Computed values

Calculations on C2 Cu2 N2 S1 Se1 in Pm with HSE yield a theoretical lowest direct bandgap of 3.231 eV and a mh* (harmonic average over directions) of 0.543 m₀. Calculations on C3H7PO2 in P-1 with DD-PBE0 yield a theoretical lowest direct bandgap of 7.703 eV. With HSE06+D3, we obtain for Ag1 Br2 Cl2 Tl1 in Cm a theoretical lowest direct bandgap of 2.075 eV. Calculations on Cl1 O4 Sb2 Sc1 in P4/mmm (with the lattice vectors of LuSb2O4Cl) with HSE yield a theoretical lowest direct bandgap of 2.425 eV. Calculations on Mg1 Mo1 O6 Te1 in P2_12_12 with DD-r2SCANH yield a theoretical lowest direct bandgap of 4.946 eV. Calculations on Al3 As2 Cu1 Te2 in P-4m2 with r²SCAN yield a theoretical lowest direct bandgap of 1.084 eV. Calculations on ZnCd4Se2Te3 in Cm with GGA-PBEsol yield a theoretical lowest direct bandgap of 0.323 eV. Calculations on In2Ga3Al2As7 in R3m with HSE yield a theoretical lowest direct bandgap of 0.975 eV. With DFT-LDA, we obtain for Mo3SSe5 in Cm (+0.75% biaxial strain in the (001) plane) a theoretical lowest direct bandgap of 1.385 eV. With SOGGA11, we obtain for Se2 Si1 in P-3m1 (uniaxial strain ε = -1% along [11-20]) a theoretical lowest direct bandgap of 1.169 eV. Calculations on Sc6MoO12 in R-3 with PBEsol0 yield a theoretical lowest direct bandgap of 4.878 eV, a G_Hill of 83.86 GPa, a Hill-averaged Young's modulus of 219.2 GPa, an elastic stiffness c11 of 285.5 GPa, an elastic stiffness c12 of 148.9 GPa and an elastic stiffness c13 of 123.6 GPa. Calculations on As1 Ga3 In2 P4 in Cm (under 6 GPa) with GW (G0W0@r2SCAN) yield a theoretical lowest direct bandgap of 2.200 eV. Calculations on Br2 H2 Se2 Ti1 Zr1 in R3m ((0001) biaxial strain, ε = -2.25%) with GW (G0W0@r2SCAN) yield a theoretical lowest direct bandgap of 2.664 eV. With HSE06+D3, we obtain for ordered AsSe1.5S0.5 in Cm (with the lattice vectors of Sb2Se3S) a theoretical lowest direct bandgap of 1.258 eV. Calculations on H1 La1 Se1 in P-6m2 (with the lattice vectors of LuSeH) with HSE yield a theoretical lowest direct bandgap of 2.834 eV and a median of the optical transition energies of 6.786 eV. With HSE, we obtain for Be4 Se5 Te1 Zn2 in P3m1 a theoretical lowest direct bandgap of 2.874 eV. Calculations on C34H44 in P-1 (under 4.5 GPa) with GW (G0W0@r2SCAN) yield a theoretical lowest direct bandgap of 2.731 eV. Calculations on Al3 As3 Ga3 P1 Sb2 in Cm (uniaxial [100] strain of +3%, laterally clamped) with PBEsol0 yield a theoretical lowest direct bandgap of 2.221 eV. With HSE, we obtain for Ba2CaS3 (barium calcium sulfide) in P-3m1 a theoretical lowest direct bandgap of 3.439 eV. Calculations on In2TaNbO8 (indium tantalum niobium oxide) in P2 (+2.4% (010) biaxial strain, out-of-plane dimension fixed) with HSE06@PBE yield a theoretical lowest direct bandgap of 5.107 eV. Calculations on C24H22N2O4 in P-1 (under 1.5 GPa) with DD-r2SCANH yield a theoretical lowest direct bandgap of 3.396 eV. Calculations on ZnAl2Se4 (zinc aluminum selenide) in R-3m ((0001) biaxial strain, ε = +2%) with rev-vdW-DF2 yield a theoretical lowest direct bandgap of 0.873 eV. Measurements on ZnAl2Se4 (I-4) find a band gap of 3.52 eV (at 13 K, by optical spectroscopy, on a single crystal). Calculations on C8 O4 Se2 in Pnnm (under 1 GPa) with HSE06+D3 yield a theoretical lowest direct bandgap of 2.082 eV. With HISS+SOC, we obtain for ordered TiS0.2Se1.8 in P3m1 (with the lattice vectors of Hf5SSe9) a theoretical lowest direct bandgap of 0.892 eV. With GLLB-SC, we obtain for N2 Se2 Sr5 in C2/m (under 2 GPa) a theoretical lowest direct bandgap of 2.605 eV. With DD-r2SCANH, we obtain for MgY2HfO6 (magnesium yttrium hafnium oxide) in R3 a theoretical lowest direct bandgap of 7.497 eV and a median of the optical transition energies of 11.93 eV. With PBEsol+D3(BJ), we obtain for Rb2 S1 Sb2 Se3 in P1 a theoretical lowest direct bandgap of 1.558 eV. Calculations on Rb2LiAuH6 (rubidium lithium gold hydride) in I4/mmm with RS-DDH yield a theoretical lowest direct bandgap of 4.728 eV. Calculations on Pb2O3 in R-3 with r2SCANh yield a theoretical lowest direct bandgap of 2.454 eV. Calculations on Al3 As2 In4 P5 in R3m (under 4 GPa) with GGA-PBEsol yield a theoretical lowest direct bandgap of 1.119 eV. With HSE, we obtain for MgPbSnTe3 in P3m1 (-3% uniaxial strain along [0001]) a theoretical lowest direct bandgap of 0.827 eV, a strain energy Es of 4.120 meV per atom and a uniaxial stress (tension positive) of -1.393 GPa. With evGW@r2SCAN, we obtain for C10H12N2 in Cc (under 1 GPa) a theoretical lowest direct bandgap of 5.648 eV.